DFT results

compound & space group & system & theory & remark & V/N [Å3/atom] & experiment \\
\hline
LaYMn2Co2P4 & C222 & - & r2SCAN meta-GGA & - & 15.1 & - \\
HfV$_{2}$C$_{2}$ & R$\bar{3}$m, rhombohedral & - & SevenNet-l3i5 (machine-learned potential) & - & 11.8 & - \\
In$_{3}$SbSe$_{2}$ & Immm, orthorhombic & under an applied pressure of 0.5 GPa & MS0 & - & 25.7 & - \\
NbSiAs & P4/nmm & -2% biaxial strain in the (110) plane & r²SCAN+rVV10 & - & 15.6 & unstrained NbSiAs (P4/nmm): volume 16.04 Å³/atom (diffraction) \\
Tl$_{2}$AlH$_{5}$ & P4/mmm, tetragonal & - & HSE06 hybrid DFT & - & 15.9 & - \\
AlB$_{3}$N$_{4}$ & P$\bar{4}$m2, tetragonal & - & BLYP & - & 7.2 & - \\
CoPt$_{3}$ & Pm$\bar{3}$m, cubic & (001) biaxial strain, ε = +3% & DFT (PBEsol) & - & 14.4 & unstrained CoPt3 (Pm-3m): volume 14.06 Å³/atom (diffraction) \\
BaAg2Br8 & I422 & +2% uniaxial strain along [110] & r²SCAN50+SOC & doubtful: it relaxed to a cell whose proportions differ from the given one's by over 8% & 34.3 & - \\
Mo$_{2}$RhCo & Pmmm, orthorhombic & +1.2% [001] uniaxial strain & r2SCAN meta-GGA & - & 13.7 & - \\
BaCaIrAgN & Imma & - & DFT-LDA & - & 20.9 & - \\
GaB3N3P & R3m & - & PET-OMat-S (machine-learned potential) & - & 8.8 & - \\
Ti3Pt3Ge2C & I-4m2 & - & r²SCAN+rVV10 & - & 16.4 & - \\
Sc$_{2}$H$_{2}$ClBr$_{3}$ & P3m1, trigonal & - & DFT-LDA & - & 17.4 & - \\
ordered Lu$_{2}$Se$_{2.5}$S$_{0.5}$ & P$\bar{1}$, triclinic & - & r2SCAN meta-GGA & - & 26.2 & - \\
Sr4SeTe3 & Cmmm & - & WC & - & 34.6 & - \\
Cu$_{2}$GeS$_{3}$ & Imm2, orthorhombic & -0.75% [010] uniaxial strain & r²SCAN+SOC & - & 18.2 & - \\
CoAl$_{4}$ & I4/m, tetragonal & - & SevenNet-0 (machine-learned potential) & - & 14.1 & - \\
CsAu$_{2}$Cl$_{2}$I & P2$_{1}$/m, monoclinic & - & MACE-MPA-0 (machine-learned potential) & - & 33.4 & - \\
CsAgBr$_{2}$ & R$\bar{3}$m, rhombohedral & - & DFT-LDA & - & 29.7 & CsAgBr2 (Cmcm): volume 33.86 Å³/atom (diffraction) \\
NiIn$_{2}$ & P4/mmm, tetragonal & - & AM05 & - & 19.2 & - \\
CaMgHgF$_{6}$ & Imm2, orthorhombic & - & SevenNet-l3i5 (machine-learned potential) & - & 13.2 & - \\
GaAl$_{3}$As$_{2}$P$_{2}$ & P3m1, trigonal & - & r2SCAN meta-GGA & - & 21.6 & - \\
β-Nb2C & P-31m & - & DFT-LDA & - & 13.4 & - \\
fluorite-type PtAl$_{2}$ & - & - & rVV10+SOC & - & 17.8 & volume 17.20 Å³/atom (diffraction) \\